Computed values

At the OFR2 level, omega-phase Ti (+1.2% shear strain between [11-20] and [1-100]) shows an electronic DOS in a window of about ±0.2 eV centered on the Fermi energy of 0.894 states/eV per atom, a mean carrier speed at the Fermi energy of 2.114 10⁵ m/s, an energy relative to the unstrained structure of 0.537 meV atom⁻¹ and a shear stress τ of 0.798 GPa.
According to LAK, Ca2SnO4 (space group Pbam) (-1.5% biaxial strain in the (010) plane) has a calculated minimum direct band gap of 3.697 eV. When unstrained Ca2SnO4 (Pbam) is measured, the band gap is 5.05 eV.
At the LDA level, Sn2Pb2SSe3 (space group P3m1) (at 1.5 GPa) shows a harmonic mean of the directional hole effective masses of 0.295 mₑ.
According to HSE06, BaNiO3 (space group P6_3mc) (+2.25% biaxial strain in the (0001) plane, other dimensions held) has a calculated bandgap of 3.15 eV.
At the r2SCAN+D4 level, C4F12O5Sb2 (space group C2/c) (at 1 GPa) shows an average volume per atom of 12.9 Å³/atom. As measured, C4F12O5Sb2 (C2/c) at ambient pressure has a volume of 14.76 Å³/atom (diffraction).
At the r2SCAN+SOC level, ScRh4Al3 (space group R-3m) shows an average volume per atom of 14.0 Å³/atom.
At the r²SCAN level, BaMg2LaFe (space group Imma) (C2/m order) shows a heat of formation of 0.24 eV/atom.
At the B3LYP level, SrPb2SnTe3S (space group Pm) (+2% uniaxial strain along [100], other dimensions held) shows a calculated minimum direct band gap of 1.815 eV.
According to r²SCAN, In2Ga2BAs5 (space group Imm2) (Imm2 order with 20% unlike pairs) has an average volume per atom of 22.9 Å³/atom.
According to BEEF-vdW, MgLa2Co2 (space group Cmmm) has an electronic DOS in a window of about ±0.2 eV centered on the Fermi energy of 1.114 states/eV per atom, a spin polarisation in the vicinity of the Fermi level of -33.06 % and a maximum site-projected spin moment of 0.951 μ_B.
According to PBEsol, BeZnPb2As4 (space group C2) has an energy relative to the I-42m ordering of -3.415 meV atom⁻¹.
According to r²SCAN, In2Al2BP5 (space group Cm) has a me* of 0.42 mₑ.
At the r²SCAN level, Mg2Hg2S3Se (space group R-3m) (on the lattice of Mg2Sn2S3Se) shows a mean distance to the closest neighbouring atom of 2.767 Å and an average nearest-neighbor distance at the 6-coordinate Hg site of 2.876 Å.
At the LDA level, TiTa3 (space group Fm-3m) shows a calculated bandgap of 0.00 eV.
According to HSE12s, NiCo3Ge3Si (space group R3) (-2.4% biaxial strain in the (10-10) plane) has an electronic DOS in a window of about ±0.2 eV centered on the Fermi energy of 0.257 states/eV per atom, an energy relative to the unstrained structure of 15.40 meV atom⁻¹ and an average of the two in-plane principal stresses (tension taken as positive) of -9.304 GPa.
According to MACE-MPA-0 (machine-learned potential), ScRhPb (space group Pnma) has a heat of formation of -0.52 eV/atom.